First-principles data

## PdTe (palladium monotelluride) (Fm-3m, no. 225)
DFT (r2SCAN) results
density: 9.00 g/cm³
cohesive energy: 3.47 eV/atom
states at Fermi level: 0.561 per eV per atom
observed: PdTe (P63/mmc): cohesive energy 626 kJ/mol (heats of formation); PdTe (kotulskite, nickeline type, P63/mmc): density 9.18 g/cm³

## HgI2 (Pna21)
r²SCAN+rVV10 results
volume: 40.1 Å³/atom
observed: HgI2 (P42/nmc): volume 39.46 Å³/atom (diffraction)

## HgBeAl2Te5 (P1, no. 1)
DFT (r2SCAN) results
net moment: 0.00 μB/atom

## CuAg5Al2 (P4/mmm, no. 123)
r²SCAN+rVV10, from the Fermi surface results
mean plasma frequency: 6.96 eV

## ThCo2H6 (P6/mmm, no. 191)
DFT-PBEsol results
remark: the magnetic order is undecided
largest atomic moment: 0.49 μB
magnetisation: 0.17 T
size of the spin polarisation at Fermi level: 66 %
lead of parallel spins over the best other order: 2 meV per magnetic atom

## LaBi3O4Cl4 (Amm2, no. 38)
HSE06, of the electrons alone, at long wavelengths results
birefringence: 0.232
refractive index: 2.178

## NH4In2I3 (Cmm2, no. 35)
r²SCAN+rVV10 results
change of the mean refractive index with pressure: 111.57 10⁻³ per GPa
largest stress-optic coefficient: 126.71 per TPa
largest acousto-optic figure of merit for longitudinal sound: 532.8 10⁻¹⁵ s³/kg
largest Brillouin figure n⁷p²/ρv: 4545.4 10⁻⁹ m² s/kg

## Cs2Pt3Te4 (Fmmm, no. 69)
r²SCAN+rVV10 results
volume: 33.0 Å³/atom

## LaPS4 (Pnnm, no. 58)
DFT (r2SCAN) results
electronic permittivity by r2SCAN: 5.32

## CsVN2 (Fd-3m, no. 227)
DFT (r2SCAN) results
mean electron mass: 0.38 m_e

## Ca3Au3SnAs2 (P-62m, no. 189)
PBEsol, fully quasi-harmonic results
mean linear thermal expansion at 300 K in the full quasi-harmonic approximation by PBEsol: 23.6 10⁻⁶/K

## Dy2CCl2 (P-3m1, no. 164)
r²SCAN+rVV10 results
density: 6.29 g/cm³
energy above competing phases: -15 meV/atom

## Rh2GeAs (Pmn21, no. 31)
DFT (r2SCAN) results
density: 9.57 g/cm³
energy above competing phases: -20 meV/atom
cohesive energy: 5.00 eV/atom
states at Fermi level: 0.16 per eV per atom

## PbTaS2 (P63/mmc)
DFT (r2SCAN) results
plasma energy in r2SCAN: 4.60 eV
resistivity at 300 K of a square wire 8 nm wide in r2SCAN: 26.0 μΩ cm
phonon-limited resistivity at 77 K by Ziman's formula in r2SCAN: 3.96 μΩ cm
rise of the phonon-limited resistivity with temperature at 300 K in r2SCAN: 0.36 % per K
Drude lifetime of the electrons at 300 K in r2SCAN: 11.2 fs
ratio of the highest to the lowest resistivity by direction: 3.08

## AgScSe2 (R-3m, no. 166)
hybrid DFT (HSE06) results
energy of formation: -1.25 eV/atom

## Cs3Ca2Cl7 (I4/mmm, no. 139)
r²SCAN+rVV10 results
energy of formation: -2.63 eV/atom

## K7O2Br3 (I4/mmm, no. 139)
hybrid DFT (HSE06) results
theoretical least direct gap: 2.18 eV

## Sr2Y3As3 (I4/mmm, no. 139)
DFT (r2SCAN) results
volume: 32.2 Å³/atom

## elpasolite Cs2KAlF6
r²SCAN+rVV10 results
theoretical band gap: 8.07 eV

## orthorhombic NiTa2Se5
r²SCAN+rVV10 results
energy of formation: -0.83 eV/atom

## NbReO6 (I4mm, no. 107)
vdW-DF-cx, at 0 K, by one route results
spontaneous polarisation: 57.5 μC/cm²

## W2MoS6 (Cm)
r²SCAN+D4 results
energy of formation: -0.95 eV/atom

## SbS2 (C2/m, no. 12)
DFT (r2SCAN) results
energy of formation: -0.23 eV/atom

## KCd2As2 (I4/mmm, no. 139)
DFT (r2SCAN) results
root-mean-square Fermi velocity: 4.18 10⁵ m/s
ratio of the middle to the lowest plasma frequency: 1.0

## AgCrGeS4 (Imma, no. 74)
DFT (r2SCAN) results
density: 4.48 g/cm³
energy above competing phases: 30 meV/atom
cohesive energy: 3.72 eV/atom

## KCrSnS4 (P2/m, no. 10)
DFT (r2SCAN) results
density: 3.22 g/cm³
cohesive energy: 3.78 eV/atom
observed: KCrSnS4 (trigonal): density 3.06 g/cm³ (115 K, calculated from X-ray cell)

## KCaI3 (potassium calcium iodide) (Pnma, no. 62)
r²SCAN+rVV10, averaged at 300 K results
mean hole mass: 2.08 mₑ

## AgAuBr4 (I4/mcm, no. 140)
hybrid DFT (HSE06) results
theoretical least direct gap: 1.41 eV

## Y3Ni4In13 (Pm-3n, no. 223)
a learned potential, on a structure that the potential relaxed and DFT didn't results
volume by a learned potential, on a structure that it relaxed and DFT didn't: 21.01 Å³ per atom
formation energy by a learned potential, on a structure that it relaxed and DFT didn't: -0.401 eV per atom
energy above rivals by a learned potential, on a structure that it relaxed and DFT didn't: 14 meV per atom

## Hg3As2O6 (P312, no. 149)
DFT (r2SCAN) results
energy of formation: -0.91 eV/atom

## nitratine (sodium nitrate)
DFT (r2SCAN) results
remark: without LO-TO splitting
top optical phonon: 1409 cm-1
observed: NaNO3 (R-3c): highest zone-centre phonon 1384 cm⁻¹ (powder, film, micro-Raman)

## Ba(SeCN)2 (C2/c, no. 15)
r²SCAN+rVV10 results
density: 3.66 g/cm³
energy above competing phases: 263 meV/atom
cohesive energy: 5.12 eV/atom